Compound  Space group  Case  Theory  Remark  Result  observed
Pd4CdGa  P1  -  DFT-r2SCAN  -  mass per unit volume 10.74 g/cm3; nearest-neighbor distance averaged over all atoms 2.613 Å; mean bond length at the Cd site for 12-fold coordination 2.879 Å; mean bond length at the Ga site for 12-fold coordination 2.842 Å  -
TlCoCl3 (thallium cobalt trichloride)  P6_3/mmc  (10-10)-oriented surface, film 11.7 angstroms in thickness  DFT-PBEsol  -  theoretical band-gap energy 0.00 eV  -
Hf5NbN6  P-6m2  oxygen replacing nitrogen (O_N) (site 3 of 3), 1 in every 24 substituted  SOGGA  doubtful: it includes the strain energy of another functional's geometry  energy of substitution -0.85 eV  -
KNa2P  Pmmn  -  PBEsol+D3(BJ)-ATM  doubtful: it relaxed to a cell whose proportions differ from the given one's by over 8%  ΔEf -0.33 eV per atom  -
Nb3Rh  Pm-3n  molybdenum replacing niobium (Mo_Nb), 1 in every 24 substituted  DFT-r2SCAN  -  DOS within ~0.4 eV of EF 0.853 states/eV per atom  -
ordered Ta0.125Nb0.875  I4/mmm  neutral tantalum-on-niobium antisite defect (Ta_Nb) (site 1 of 3), 32-atom supercell, Ta-rich conditions  SevenNet-0 (machine-learned potential)  -  formation energy E_f -0.05 eV  -
YCsSe2  R-3m  -  DFT-PBEsol  -  Voigt–Reuss–Hill shear modulus 23.19 GPa; Young's modulus E in the Hill approximation 57.97 GPa; elastic modulus C11 69.08 GPa; elastic modulus C12 19.46 GPa; elastic modulus C13 23.56 GPa; elastic modulus C33 77.18 GPa  -
Ti2AlO5  Cmcm  (001) surface, 14.5 Å film  r2SCAN+D3(BJ)  -  DOS within ~0.2 eV of EF 0.522 states/eV per atom  -
PtIn5  I4/mcm  -  DFT-r2SCAN  -  a-axis length 7.107 Å; c lattice constant 10.99 Å  -
GeTe2 (germanium ditelluride)  C2/c  (001)-oriented surface, film 11.5 angstroms in thickness  DFT-PBEsol  -  ionization potential 5.12 eV  -
IrInO4  P2_1/c  (001)-oriented surface, film 5.2 angstroms in thickness  DFT-PBEsol  -  CBM depth below vacuum 5.69 eV  -
Sc2NbSi2  P4/mbm  -  DFT-PBEsol  -  elastic modulus C33 157.8 GPa; elastic modulus C44 100.1 GPa; VRH Poisson's ratio 0.211; polycrystalline longitudinal sound velocity 7.277 km/s; speed of sound (shear waves, polycrystal) 4.402 km/s; elastic Debye temperature θD 558.9 K  -
LaYSbO2  I4mm  -  DFT-HSE06  -  DOS within ~0.2 eV of EF 0.133 states/eV per atom  -
CuAlSe2 (copper aluminum selenide)  P4_2/m  -  DFT-HSE06  -  theoretical band-gap energy 3.77 eV  CuAlSe2 (I-42d): band gap 2.5 eV (optical absorption and thermoreflectance)
IrGe4  P3_121  gold replacing iridium (Au_Ir), 1 in every 6 substituted  DFT-r2SCAN  -  DOS within ~0.4 eV of EF 0.197 states/eV per atom  -
Ta2TiSi3C6  P3m1  neutral silicon-on-tantalum antisite defect (Si_Ta) (site 2 of 2), 36 atoms per supercell  r2SCAN+D3(BJ)  -  DOS within ~0.4 eV of EF 0.230 states/eV per atom  -
ZrPdAg  P4/nmm  Sc substituting for Zr, 1 in 8  DFT-HSE06  -  DOS within ~0.4 eV of EF 0.543 states/eV per atom  -
PdPtSn4  P4/mmm  -  DFT-r2SCAN  -  mass per unit volume 9.408 g/cm3; nearest-neighbor distance averaged over all atoms 2.812 Å; mean bond length at the Pt site for 8-fold coordination 2.814 Å; mean bond length at the Pd site for 8-fold coordination 2.812 Å  -
HfTiSnS6  Cm  -  DFT (LDA)  -  ΔEf -1.18 eV per atom  -
Nb2CrFe2Ru  C2/m  -  PET-OMat-S (machine-learned potential)  -  ΔEf -0.10 eV per atom  -
CoI3  R-3  -  rVV10  -  mean atomic volume 31.3 A^3/atom  -
HfTa5C6  P-3m1  neutral hafnium-on-tantalum antisite defect (Hf_Ta) (site 2 of 3), 48 atoms per supercell  DFT-HSE06  -  DOS within ~0.4 eV of EF 0.256 states/eV per atom  -
LuBi3O6  R-3  sulfur replacing oxygen (S_O) (4-fold site), 1 in every 24 substituted  DFT-HSE06  -  theoretical largest Eg near the Fermi energy 3.097 eV; theoretical ε(lowest unoccupied) − ε(highest occupied) 3.097 eV  -
Ca2Cu3Ge  P6_3/mmc  -  PET-MAD-S 1.6 (machine-learned potential)  -  frequency of the lowest Γ-point optical mode (negative values denote imaginary frequencies) 88.34 cm-1  -